DFT results

In the lab, unstrained NiS (NiAs type, P63/mmc) shows a = 3.43, c = 5.34 Å and a density of 5.5 g/cm³. When alpha-nickel monosulfide (P6₃/mmc) (+1.5% axial strain in the [1-100] direction) is calculated with GGA-PBE, the lattice parameter a is 3.480 Å, the lattice parameter c is 5.181 Å, the mass per unit volume is 5.619 g/cc, the ⟨dNN⟩ is 2.368 Å, the minimum first-shell distance around Ni is 2.367 Å and the longest center-to-vertex distance in the Ni coordination polyhedron is 2.591 Å.
In the lab, Ag2PdP2O7 (C2/c) shows a = 15.739, b = 5.718, c = 8.187 Å (single crystal, 293 K, single-crystal X-ray diffraction, on the paper's own axes). When Ag2PdP2O7 (C2/c) is calculated with GGA-PBE, the lattice parameter a is 16.49 Å, the b-axis length is 5.680 Å, the lattice parameter c is 8.622 Å, the mass per unit volume is 4.755 g/cc, the ⟨dNN⟩ is 1.715 Å and the cell angle beta (conventional cell) is 120.9 degrees.
When Zr₂HfSiO₈ (P-4m2) (at p = 16 GPa) is calculated with GGA-PBE, the lattice parameter a is 3.433 Å, the lattice parameter c is 10.31 Å, the mass per unit volume is 7.066 g/cc, the ⟨dNN⟩ is 1.973 Å and the ⟨dNN⟩ (Si site, 4-fold coordination) is 1.896 Å.
When Pd₃Co₁₁ (P3m1) ((0001) biaxial strain, ε = +1.2%) is calculated with GGA-PBEsol, the lattice parameter a is 2.587 Å, the lattice parameter c is 28.24 Å, the mass per unit volume is 9.816 g/cc, the ⟨dNN⟩ is 2.447 Å, the minimum first-shell distance around Co is 2.391 Å and the longest center-to-vertex distance in the Co coordination polyhedron is 2.633 Å.
Experiment gives PtO2 (Pnnm) a = 4.484, b = 4.539, c = 3.136 Å (experimental value quoted from Range et al. 1987, on the paper's own axes). Experiment gives unstrained PtO2 (phase not stated) a density of 10200 kg/m³ (298 K). We ran GGA-PBE on beta-PtO2 (Pnnm) (+2.4% biaxial strain in the (001) plane) and found that its lattice parameter a is 4.655 Å, its b-axis length is 4.705 Å, its lattice parameter c is 3.131 Å, its mass per unit volume is 11.00 g/cc, its ⟨dNN⟩ is 2.042 Å and its minimum first-shell distance around Pt is 2.042 Å.
Experimentally, Au2P3 (C2/m) has a = 5.863, b = 14.439, c = 4.674 Å (X-ray diffraction, on the paper's own axes). We ran GGA-PBEsol on Au2P3 (C2/m) (+1.6% uniaxial strain along [010]) and found that its lattice parameter a is 5.846 Å, its b-axis length is 14.77 Å, its lattice parameter c is 4.632 Å, its mass per unit volume is 8.598 g/cc, its ⟨dNN⟩ is 2.267 Å and its minimum first-shell distance around Au is 2.348 Å.
When Ni₅Pt₄Fe₂Mn (P4mm) (+3% axial strain in the [001] direction) is calculated with GGA-PBEsol, the lattice parameter a is 3.719 Å, the lattice parameter c is 10.92 Å, the mass per unit volume is 13.64 g/cc, the ⟨dNN⟩ is 2.555 Å, the minimum first-shell distance around Pt is 2.630 Å and the longest center-to-vertex distance in the Pt coordination polyhedron is 2.685 Å.
In the lab, Ni2P2O7 (P21/c) shows a = 4.475, c = 5.212 Å (diffraction, on the paper's own axes). In the lab, Ni2P2O7 (β, C2/m) shows a density of 4.1698 g/cm³ (single crystal, 853 K, X-ray density, high-temperature Weissenberg X-ray). When sigma-nickel diphosphate (P2₁/c) is calculated with GGA-PBEsol (remark: not the ground state), the lattice parameter a is 4.450 Å, the b-axis length is 9.821 Å, the lattice parameter c is 5.179 Å, the mass per unit volume is 4.308 g/cc, the ⟨dNN⟩ is 1.623 Å and the cell angle beta (conventional cell) is 97.15 degrees.
When FeTlNa₂F₆ (P2₁/c) is calculated with PBE+U, the lattice parameter a is 5.895 Å, the b-axis length is 6.247 Å, the lattice parameter c is 10.31 Å and the cell angle beta (conventional cell) is 124.1 degrees.
We ran GGA-PBE on HgCdSeTe (R3m) and found that its lattice parameter a is 4.553 Å, its lattice parameter c is 22.28 Å, its mass per unit volume is 6.471 g/cc, its ⟨dNN⟩ is 2.752 Å, its minimum first-shell distance around Se is 2.716 Å and its longest center-to-vertex distance in the Se coordination polyhedron is 2.742 Å.
We ran GGA-PBE on Ti₂SiGe (Pmmm) ((100) biaxial strain, ε = -1.2%) and found that its lattice parameter a is 3.706 Å, its b-axis length is 3.745 Å, its lattice parameter c is 4.393 Å, its mass per unit volume is 5.350 g/cc, its ⟨dNN⟩ is 2.634 Å and its minimum first-shell distance around Si is 2.634 Å.
In the lab, GdCa4B3O10 (Cm) shows a = 8.105, b = 16.032, c = 3.56 Å (295 K, powder XRD, on the paper's own axes). We ran PBE+U on GdCa₄B₃O₁₀ (Cm) and found that its lattice parameter a is 8.145 Å, its b-axis length is 16.16 Å, its lattice parameter c is 3.581 Å and its cell angle beta (conventional cell) is 101.3 degrees.
We ran GGA-PBE on NbTaC₂ (P-6m2) ((0001) biaxial strain, ε = -0.75%) and found that its lattice parameter a is 3.032 Å, its lattice parameter c is 11.54 Å, its mass per unit volume is 10.77 g/cc, its ⟨dNN⟩ is 2.266 Å, its minimum first-shell distance around Ta is 2.264 Å and its longest center-to-vertex distance in the Ta coordination polyhedron is 2.270 Å.
We ran GGA-PBEsol on AlMnLa₂O₆ (P4/mmm) (at p = 8 GPa) and found that its lattice parameter a is 3.769 Å, its lattice parameter c is 7.477 Å, its mass per unit volume is 7.127 g/cc, its ⟨dNN⟩ is 2.024 Å, its minimum first-shell distance around Mn is 1.884 Å and its longest center-to-vertex distance in the Mn coordination polyhedron is 1.899 Å.
We ran r²SCAN on thorium monoantimonide (Pm-3m) and found that its lattice parameter a is 3.864 Å, its mass per unit volume is 10.18 g/cc and its ⟨dNN⟩ is 3.347 Å.
We ran DFT-LDA on Er2CuAl3 (R-3m) (-1.6% uniaxial strain along [0001]) and found that its lattice parameter a is 5.440 Å, its lattice parameter c is 12.47 Å, its mass per unit volume is 7.464 g/cc, its ⟨dNN⟩ is 2.746 Å, its minimum first-shell distance around Cu is 2.606 Å and its longest center-to-vertex distance in the Cu coordination polyhedron is 2.606 Å.
When GeSi₂N₄ (R3m) (-2.4% axial strain in the [1-100] direction) is calculated with GGA-PBE, the lattice parameter a is 5.542 Å, the lattice parameter c is 13.91 Å, the mass per unit volume is 4.904 g/cc, the ⟨dNN⟩ is 1.848 Å, the minimum first-shell distance around N is 1.785 Å and the longest center-to-vertex distance in the N coordination polyhedron is 1.989 Å.
We ran PBE+U on FeMn₂Ag₃O₆ (P-3m1) and found that its lattice parameter a is 3.107 Å and its lattice parameter c is 18.68 Å.
We ran r²SCAN on HfZr6TiN8 (P2/m) (-3% uniaxial strain along [010]) and found that its lattice parameter a is 5.596 Å, its b-axis length is 3.111 Å, its lattice parameter c is 10.78 Å, its mass per unit volume is 7.967 g/cc, its ⟨dNN⟩ is 2.238 Å and its minimum first-shell distance around N is 2.185 Å.
We ran PBE+D3(BJ) on ZrSnS2Se2 (Pm) (+3.6% biaxial strain in the (100) plane) and found that its lattice parameter a is 5.691 Å, its b-axis length is 3.811 Å, its lattice parameter c is 6.810 Å, its mass per unit volume is 4.859 g/cc, its ⟨dNN⟩ is 2.605 Å and its minimum first-shell distance around Se is 2.682 Å.
When SnSi₃CGe₃ (Cm) ((100) biaxial strain, ε = +1%) is calculated with GGA-PBEsol, the lattice parameter a is 12.52 Å, the b-axis length is 3.873 Å, the lattice parameter c is 6.701 Å, the mass per unit volume is 4.491 g/cc, the ⟨dNN⟩ is 2.196 Å and the minimum first-shell distance around Sn is 2.311 Å.
When FeBi₂ScO₆ (R3) is calculated with GGA-PBEsol (remark: not the ground state), the lattice parameter a is 5.641 Å, the lattice parameter c is 14.07 Å, the mass per unit volume is 7.899 g/cc, the ⟨dNN⟩ is 2.055 Å, the minimum first-shell distance around Fe is 1.952 Å and the longest center-to-vertex distance in the Fe coordination polyhedron is 2.144 Å.
Measurements on VO2 (C2/m) find a = 12.03, b = 3.69, c = 6.42 Å (powder, on the paper's own axes) and a density of 4.05 g/cm³ (VO2(B)). When B-phase vanadium(IV) oxide is calculated with GGA-PBEsol, the lattice parameter a is 11.88 Å, the b-axis length is 3.704 Å, the lattice parameter c is 6.318 Å, the mass per unit volume is 4.144 g/cc, the ⟨dNN⟩ is 1.805 Å and the cell angle beta (conventional cell) is 106.9 degrees.
When unstrained CaFCl (PbFCl type, P4/nmm) is measured, a = 3.9 Å. When CaFCl (P4/nmm) ((001) biaxial strain, ε = -1.5%) is calculated with DFT-LDA, the lattice parameter a is 3.723 Å, the lattice parameter c is 6.765 Å, the mass per unit volume is 3.348 g/cc, the ⟨dNN⟩ is 2.473 Å, the minimum first-shell distance around F is 2.285 Å and the longest center-to-vertex distance in the F coordination polyhedron is 2.285 Å.